Computed values

At the DFT (PBEsol) level, SrPbZr2O6 (I-42m, no. 121) (remark: doubtful) shows a mean electron mass of 0.50 electron masses.
At the PBE+U level, Rb2Ni3HfF12 (R-3m) shows a calculated gap between filled and empty bands at the mesh's k-points, which can be wider than the band gap (0 if under 0.1 eV) of 4.61 eV.
According to MACE-MPA-0 (machine-learned potential), aluminium orthophosphate (AlPO4) (P2_1, no. 4) (-1.5% equibiaxial strain in (010)) has an energy relative to the unstrained cell of 1.257 meV/atom and a mean in-plane stress, positive in tension of -0.831 GPa.
According to LAK, Sn4SiGe3 (P3m1, no. 156) (+3% equibiaxial strain in (0001), other strain components zero) has a density of states within about 0.2 eV of the Fermi level of 0.072 states/eV per atom.
At the r2SCAN meta-GGA level, GeSiO4 (Ima2, no. 46) shows a density of 2.250 g/cm³, a mean distance to the nearest neighbour of 1.645 Å, a lattice constant a of 5.388 Å, a lattice constant b of 9.244 Å, a lattice constant c of 9.761 Å and a mean distance from the Ge site to its 4 nearest neighbours of 1.723 Å.
According to DFT (PBEsol), Rb2SnBrClI4 (I4mm, no. 107) has a lowest optical phonon at the zone centre (negative if imaginary) of -30.09 cm⁻¹.
According to DFT-LDA, elemental iodine (I) (Fmmm, no. 69) (under 2 GPa) has a volume of 34 Å³ per atom. Experiment gives I (Cmce) at ambient pressure a volume of 42.63 Å³/atom (diffraction).
According to DFT (PBE), LuRh3Ni3P4 (P-6m2, no. 187) has an energy of formation of -0.8 eV per atom.
At the DFT (PBEsol) level, CoPtNi2Si4 (Pm) (-2% biaxial strain in the (001) plane) shows a calculated band gap of 0.0 eV.
According to HSE06@PBE, zinc-blende germanium carbide (+1% equibiaxial strain in (001)) has a calculated band gap of 2.2 eV.
According to rev-vdW-DF2, Sr2Pd2Zn (C2/c, no. 15) (remark: doubtful: it includes the strain energy of another functional's geometry) has an energy of formation of -0.6 eV per atom.
At the MACE-MPA-0 (machine-learned potential) level, an atomically thin sheet of lead monoselenide (PbSe) shows a lowest optical phonon at the zone centre (negative if imaginary) of 32.33 cm⁻¹.
At the DFT (PBEsol) level, Ba2TiSnO6 (P4mm, no. 99) shows a volume of 14 Å³ per atom.
At the DFT (PBE) level, zinc-blende GaSb (F-43m) (+2% biaxial strain in the (001) plane) shows a volume of 31 Å³ per atom.
At the CHGNet 0.3.0 (machine-learned potential) level, PdAu2Ag2Sb (P-4m2) (+3% shear strain between [110] and [001]) shows an energy relative to the unstrained cell of 0.636 meV/atom and a shear stress of 0.302 GPa.
According to DFT (PBE), double perovskite Ba2YBiO6 (Fm-3m) (on the lattice of Ba2YNbO6) has a calculated smallest direct gap of 2.498 eV.